Within optB88-vdW, MnCoNi6 [#123] (biaxially strained by +1.6% in the (001) plane) is found to have a D(EF) of 1.240 states/eV per atom, a spin polarization P close to the Fermi level of -61.67 % and a largest local spin magnetic moment μ_spin of 3.275 Bohr magnetons. CSi3 [P-4m2] was studied in DFT-LDA, where its D(EF) equals 0.108 states/eV per atom. WTiO4 [Cmmm] (+2% biaxial strain in the (010) plane, other dimensions held) was studied in r²SCAN, where its D(EF) equals 0.672 states/eV per atom. SnGe [C2/m] (+1.5% biaxial strain in the (001) plane) was studied in GGA-PBEsol, where its D(EF) equals 0.513 states/eV per atom, its energy difference ΔE with respect to the unstrained lattice equals 3.692 meV per atom and its direction-averaged in-plane stress σip (positive for tension) equals 1.703 GPa. Within GGA-PBEsol, LaYPt4Ga4 [P4mm] (remark: doubtful) is found to have a D(EF) of 0.646 states/eV per atom. Si5Ge2CSn2 [#44] (under 1.5 GPa) was studied in GGA-PBEsol, where its D(EF) equals 0.126 states/eV per atom. Within GGA-PBEsol, BiAuNAs [#160] (under 3 GPa) is found to have a D(EF) of 0.657 states/eV per atom and an average electron speed at the Fermi level of 3.780 10⁵ m/s. Within GGA-PBE, TiS2 [#137] (under 4 GPa) is found to have a D(EF) of 0.021 states/eV per atom. Ca2TiNbO6 [P4/mmm] was studied in r²SCAN, where its D(EF) equals 0.207 states/eV per atom. Within optB88-vdW, Al2PBi [R-3m] (+2.4% biaxial strain in the (0001) plane) is found to have a D(EF) of 0.417 states/eV per atom and an average electron speed at the Fermi level of 9.133 10⁵ m/s. Within DFT-LDA, Ni2AgSn [Fm-3m] (on the lattice of Ni2PdSn) is found to have a D(EF) of 0.544 states/eV per atom and an average electron speed at the Fermi level of 6.450 10⁵ m/s. Within GGA-PBEsol, RbYMo2O6 [#123] is found to have a D(EF) of 0.372 states/eV per atom. Within GGA-PBE, Ti3Zn [Pm-3m] (on the lattice of Ti3Au) (remark: doubtful) is found to have a D(EF) of 1.055 states/eV per atom. Within GGA-PBEsol, GeSiC [#156] is found to have a D(EF) of 0.211 states/eV per atom. Within RPBE, BiNbSe4 [#65] is found to have a D(EF) of 0.240 states/eV per atom. simple cubic Ge was studied in TPSS, where its D(EF) equals 0.459 states/eV per atom, its polycrystalline shear modulus in the Voigt-Reuss-Hill approximation equals 19.64 GPa, its aggregate Young's modulus Y (VRH) equals 54.80 GPa, its elastic constant C11 equals 202.2 GPa, its elastic constant C12 equals 29.87 GPa and its elastic constant C44 equals 2.15 GPa. As measured, Ge (Fd-3m) has a shear modulus of 55.3 GPa and a Young's modulus of 132 GPa. Within GGA-PBEsol, RuAg2 [#225] is found to have a D(EF) of 0.449 states/eV per atom, a spin polarization P close to the Fermi level of -44.99 % and a largest local spin magnetic moment μ_spin of 1.619 Bohr magnetons. Within GGA-PBEsol, ScCd4 [I4/m] (-2% uniaxial strain along [001]) is found to have a D(EF) of 0.547 states/eV per atom, an energy difference ΔE with respect to the unstrained lattice of 2.245 meV per atom and an applied uniaxial stress (σ > 0 for tension) of -1.535 GPa. Ni2GeSi [#26] was studied in GGA-PBEsol, where its D(EF) equals 0.281 states/eV per atom. CaF2-type NiSi2 (biaxially strained by +1.5% in the (111) plane) was studied in r²SCAN, where its D(EF) equals 0.270 states/eV per atom, its average electron speed at the Fermi level equals 6.552 10⁵ m/s, its energy difference ΔE with respect to the unstrained lattice equals 5.925 meV per atom and its direction-averaged in-plane stress σip (positive for tension) equals 4.554 GPa. Within GGA-PBEsol, Hg6PAs3 [#166] is found to have a D(EF) of 0.474 states/eV per atom. Within vdW-DF-cx, Ni2Ag3Cu2Ga [#47] is found to have a D(EF) of 0.309 states/eV per atom. Sn2NbZrO6 [#123] was studied in GGA-PBEsol, where its D(EF) equals 0.416 states/eV per atom. Mo3S4Se2 [#164] was studied in r²SCAN, where its D(EF) equals 0.435 states/eV per atom.